Band gap: calculated and measured

α-MoO3. Experiment gives 2.9 eV (direct). Calculations give 2.31 eV with r2SCAN meta-GGA, 3.34 eV with HSE06@PBE and 1.73 eV with GGA-PBE.

strontium hexaaluminate (SrAl12O19). In the lab it is 7.6 eV (magnetoplumbite, approximate). Calculations give 5.56 eV with r2SCAN meta-GGA, 6.55 eV with HSE06 hybrid DFT and 5.53 eV with r2SCAN+rVV10.

ScOs2 (P63/mmc). In the lab it is 0 eV (C14, a metal, no gap). Calculations give 0.00 eV with GGA-PBE, 0.00 eV with DFT-LDA and 0.00 eV with GGA-PBEsol.

monoclinic CsSnCl3. In the lab it is 3.33 eV (optical gap, at room temperature, by UV-visible absorption spectroscopy, on a powder). Calculations give 2.83 eV with r2SCAN meta-GGA, 3.61 eV with HSE06 hybrid DFT and 2.37 eV with DFT-LDA.

double perovskite Sr2FeMoO6 (I4/mmm). Measurements give 0 eV (a metal, no gap). Calculations give 0.00 eV with HSE06 hybrid DFT, 0.00 eV with GGA-PBEsol and 0.00 eV with r2SCAN meta-GGA.

Li2Ti6O13 (C2/m). Measurements give 3.52 eV (powder). Calculations give 3.45 eV with r2SCAN+rVV10, 3.43 eV with r2SCAN meta-GGA and 4.63 eV with HSE06 hybrid DFT.

VO2(M1) (P21/c). Experiment gives 0.7 eV (monoclinic M1, approximate, insulating phase below 68 C), 0.6 eV (298 K) and 0.62 eV (optical gap, monoclinic, semiconducting phase, just below the 340 K transition, optical measurements). Calculations give 0.00 eV with GGA-PBE, 1.25 eV with HSE06 hybrid DFT and 0.00 eV with r2SCAN meta-GGA.

21R-SiC. Measurements give 2.86 eV (21R, 4.2 K, indirect, exciton gap (exciton binding energy not added)) and 2.85 eV (21R, indirect, exciton energy gap (exciton binding energy not added), low temperature, optical absorption and luminescence). Calculations give 1.86 eV with GGA-PBE, 2.80 eV with mBJ and 1.74 eV with GGA-PBEsol.

MnP-type PdSi (Pnma). Measurements give 0 eV (B31, a metal, no gap). Calculations give 0.00 eV with GGA-PBEsol, 0.00 eV with GGA-PBE and 0.00 eV with r2SCAN meta-GGA.

(CH6N3)(BF4) (R3m). In the lab it is 6.42 eV (optical gap, UV transmission cut-off edge). Calculations give 7.35 eV with HSE06 hybrid DFT, 7.45 eV with HSE06+D3 and 6.32 eV with r2SCAN meta-GGA.

Ba3GeS5 (Pnma). In the lab it is 3.0 eV (orthorhombic, single crystal). Calculations give 2.06 eV with GGA-PBE, 2.52 eV with r2SCAN meta-GGA and 3.17 eV with HSE06 hybrid DFT.

MnGe (P213). Measurements give 0 eV (a metal, no gap). Calculations give 0.00 eV with DFT-LDA, 0.00 eV with GGA-PBE and 0.00 eV with HSE06 hybrid DFT.